r²SCAN+rVV10 predicts that Li2HgCl4 (I-42m) has a theoretical direct band gap of 3.31 eV.
HSE06 gives trigonal S₄SnZr (No. 164) a theoretical direct band gap of 2.43 eV.
HSE06 predicts that cubic GePdS (No. 198) has a theoretical direct band gap of 1.09 eV.
r²SCANh predicts that cubic potassium hexahydridoplatinate(IV) (No. 225) has a theoretical direct band gap of 5.13 eV and a density of 3.48 g/cm^3.
r²SCAN gives MgBe2P2 (P-3m1) a theoretical direct band gap of 3.12 eV.
HSE06 gives Na4CdSb2 (R-3m) a theoretical direct band gap of 1.40 eV.
HSE06 gives Pb(OH)2 (Fdd2) a theoretical direct band gap of 4.70 eV.
r²SCAN gives monoclinic B₃KNa₂O₆ (No. 9) (without spin polarization) a theoretical direct band gap of 4.82 eV.
HSE06 gives perovskite calcium metaplumbate a theoretical direct band gap of 1.71 eV and a theoretical Eg^SOC of 1.70 eV.
HSE06 gives trigonal Be₆F₃₀GeK₈Li₆ (No. 143) a theoretical direct band gap of 8.35 eV.
HSE06 gives orthorhombic Ge₂OsRuSi (No. 60) a theoretical direct band gap of 1.01 eV and a theoretical Eg^SOC of 0.97 eV.
r²SCAN+D4 predicts that LaAgSeCl2 (Cmcm) has a theoretical direct band gap of 2.80 eV.
r²SCAN gives tetragonal Ca₂N₂Ni (No. 139) a theoretical direct band gap of 1.06 eV.
HSE06 predicts that tetragonal BeNa₂O₄Ti (No. 82) has a theoretical direct band gap of 6.40 eV.
PBEsol gives orthorhombic Cs₂Se₂ (No. 71) a theoretical direct band gap of 1.51 eV.
HSE06 gives trigonal BrO₃Rb₃Sn₂ (No. 164) a theoretical direct band gap of 3.15 eV.
HSE06 gives AgAu3Se2 (R-3m) a theoretical direct band gap of 1.92 eV and a theoretical Eg^SOC of 1.40 eV.
r²SCAN+rVV10 predicts that B2 rubidium hydride has a theoretical direct band gap of 3.80 eV. As measured, RbH (Fm-3m) has a band gap of 4.91 eV (powder, optical transmission).
HSE06 gives hexagonal K₃O₄Ta (No. 189) a theoretical direct band gap of 4.77 eV and a theoretical Eg^SOC of 4.52 eV.
HSE06 gives monoclinic Br₂NbS₂ (No. 12) a theoretical direct band gap of 2.37 eV.
r²SCAN+rVV10 gives rhombohedral Bi₂CaTe₄ (No. 166) a theoretical direct band gap of 1.05 eV.
HSE06 predicts that hexagonal lanthanum(III) phosphate (No. 180) has a theoretical direct band gap of 7.04 eV. In the lab, LaPO4 (P21/c) shows a band gap of 8.7 eV.
HSE06 predicts that trigonal mercury diiodate (No. 143) has a theoretical direct band gap of 4.32 eV.
HSE06 gives tetragonal GeSe₄Zn₂ (No. 121) a theoretical direct band gap of 2.33 eV.